PBE+D3(BJ) gives monoclinic ordered Na₀.₅Li₀.₅O₂ [No. 10] a calculated band gap of 0.00 eV.
DFT (PBE) gives orthorhombic CuRh [No. 51] a calculated band gap of 0.00 eV.
GW (G0W0@LDA) predicts that orthorhombic H [No. 65] ([010]–[100] shear strain: +0.75%) has a calculated band gap of 14.09 eV. In experiments on unstrained H2 (P63/mmc), the band gap is 14.5 eV (vacuum-ultraviolet absorption).
HSE06@PBE predicts that WSSe [P-3m1] (-1% uniaxial strain along [11-20]) has a calculated band gap of 1.16 eV. In the lab, WSSe (P3m1) shows an optical gap of 1.84 eV (film, 1 layer, photoluminescence band centre).
LDA (VWN) predicts that hexagonal TlScS₂ [No. 194] has a calculated band gap of 0.81 eV. Experimentally, TlScS2 (P63/mmc) has a band gap of 1.51 eV (optical).
DFT-LDA predicts that orthorhombic W₃TaSi₃Ge [No. 25] (-2.4% (100) biaxial strain, out-of-plane dimension fixed) has a calculated band gap of 0.00 eV.
DFT (PBEsol) gives orthorhombic ordered Hf₀.₂₅Ti₀.₇₅Si [No. 47] ([001]–[100] shear strain: +6.75%) a calculated band gap of 0.00 eV.
r2SCAN+rVV10 gives hexagonal InScO₃ [No. 194] a calculated band gap of 2.37 eV.
DFT-LDA predicts that Bi2O3 [R-3c] (on the lattice of Tl2O3) has a calculated band gap of 1.46 eV. When unstrained Bi2O3 (P21/c) is measured, the band gap is 2.9 eV.
optB88-vdW gives monoclinic ordered Hf₀.₄Zr₀.₆N [No. 12] (biaxial ε_∥ = +2.4%, (010) plane) a calculated band gap of 0.00 eV.
HSE06 hybrid DFT gives orthorhombic VCrSe₄ [No. 74] (at 1 GPa) a calculated band gap of 0.00 eV.
DFT-LDA gives trigonal HfSSe [No. 156] a calculated band gap of 0.31 eV.
PBEsol0 gives trigonal CuAuCl₂ [No. 156] a calculated band gap of 1.57 eV.
RPBE predicts that monoclinic Ti₂ZrHf₃N₆ [No. 6] (biaxial ε_∥ = -0.75%, (001) plane) has a calculated band gap of 0.00 eV.
WC gives rhombohedral Sn₂Ag₃Co₃ [No. 160] (ferromagnetic (101̄0) sheets with alternating magnetization) a calculated band gap of 0.00 eV.
DFT (PBEsol) predicts that GaP (lattice parameters set to AlP values) has a calculated band gap of 1.51 eV. Experimentally, unstrained GaP (F-43m) has a band gap of 2.26 eV (approximate).